Simulation summary

## TiVMo$_6$ (space group No. 123)
r2SCAN+SOC results
density of states within about 0.2 eV of the Fermi level: 0.559 states/eV per atom

## Ta3ZrC4 (space group P-6m2)
TM results
volume: 11 Å³/atom

## ZrIn$_2$Ga (space group No. 139)
TPSS results
energy of formation: -0.4 eV/atom

## BaMg$_3$S$_4$ (space group No. 194), on the lattice of BaMg3Se4
DD-RSH-CAM results
calculated band gap: 3.3 eV

## TiZnNi$_6$ (space group No. 65), on the lattice of ZrTiNi6
GGA-PBEsol results
density of states within about 0.2 eV of the Fermi level: 1.322 states/eV per atom
spin polarisation near the Fermi level: -28.59 %
largest spin moment on one atom: 0.204 μB

## Sr$_2$CdAsSb (space group No. 36), +1% biaxial strain in the (010) plane
PET-OMat-S (machine-learned potential) results
energy relative to the unstrained cell: 1.472 meV/atom
mean in-plane stress, positive in tension: 0.708 GPa

## BaLaIr$_2$Ge$_6$ (space group No. 38)
HSE06 hybrid DFT results
energy of formation: -0.7 eV/atom

## wurtz-stannite Cu$_2$CdSiS$_4$, at 2.5 GPa
AM05 results
calculated smallest direct gap: 1.432 eV
expt.: Cu2CdSiS4 (orthorhombic, Pmn21) at ambient pressure: band gap = 2.45 eV

## Rb2NaAsBr2Cl4 (space group I4/mmm)
MS-B86bl results
remark: doubtful
hole mass (harmonic mean over directions): 2.704 m_e

## CaF2-type CoSi$_2$, -1% biaxial strain in the (001) plane
r2SCAN meta-GGA results
phonon-limited resistivity at 300 K: 9 μΩ cm
expt.: unstrained CoSi2 (fluorite, Fm-3m): resistivity = 15 μΩ cm (298 K, approximate)

## γ-InSe (space group R3m)
TASK results
calculated band gap: 1.5 eV
expt.: band gap = 1.35 eV (at an unstated temperature, from exciton peaks in transmission)

## A15 Nb$_3$Sn (space group No. 223), -1% uniaxial strain along [111]
HSE06 hybrid DFT results
calculated band gap: 0.0 eV
expt.: unstrained Nb3Sn (A15, Pm-3n): band gap = 0 eV (a metal, no gap)